DFT results

SrMnF4 in I4/mcm by PBEsol+U -> magnetization M 0.83 Bohr magnetons per atom
PtNi₃Ge₂Si₂ in Pm, No. 6 by DFT-PBE -> density of electronic states g(E) within roughly 0.2 eV on either side of the Fermi level 0.297 states/eV per atom
Co2AgAl in Fm-3m by EAM (force field) -> second-order elastic constant C11 90.80 GPa, second-order elastic constant C12 113.8 GPa, second-order elastic constant C44 60.08 GPa
scheelite-type KO₄I, keeping the KO₄Br lattice by DFT-PBE (remark: doubtful) -> direction-averaged hole mass m_h (harmonic mean) 8.236 m_0
ZrOS in P2₁3, No. 198 by CHGNet 0.3.0 (machine-learned potential) -> V/N 16.1 Å^3/atom; vs observed: volume = 15.40 Å³/atom (diffraction)
LuAlSe₃ in C2/m, No. 12 by MACE-MPA-0 (machine-learned potential) (remark: without LO-TO splitting) -> highest Γ-point phonon frequency 322 1/cm
In₄AlSb₂As₃ in C2, No. 5 by DFT-PBEsol -> volumetric mass density 5.373 g/cc, avg. NN distance r_NN 2.595 Å, a-axis lattice constant 13.78 Å, cell length b 6.195 Å, lattice parameter c 9.741 Å, β (conventional cell) 134.8 degrees
10H-ZnS in P63mc, +3% biaxial strain in the (10-10) plane by DFT-r2SCAN -> calculated E_gap 2.23 eV; vs observed: unstrained ZnS (phase not stated): band gap = 3.67 eV (direct)
PdNi₇Si₈ in Pm, No. 6, (010) biaxial strain, ε = -1% by DFT-PBE -> density of electronic states g(E) within roughly 0.4 eV on either side of the Fermi level 0.292 states/eV per atom, strain-induced change in total energy 1.140 meV per atom, half-trace of the in-plane stress tensor (compression negative) -1.303 GPa
CsSbP₂O₈ in P3̄, No. 147 by GW (G₀W₀@PBE) -> calculated smallest direct gap 6.114 eV
ScIn₂GaN₄ in Cm, No. 8, at 7.5 GPa by revTPSS -> calculated E_gap 0.95 eV
AlBNP in P6̄m2, No. 187, (0001) biaxial strain, ε = -2.4% by PBE+D3(BJ) -> V/N 13.4 Å^3/atom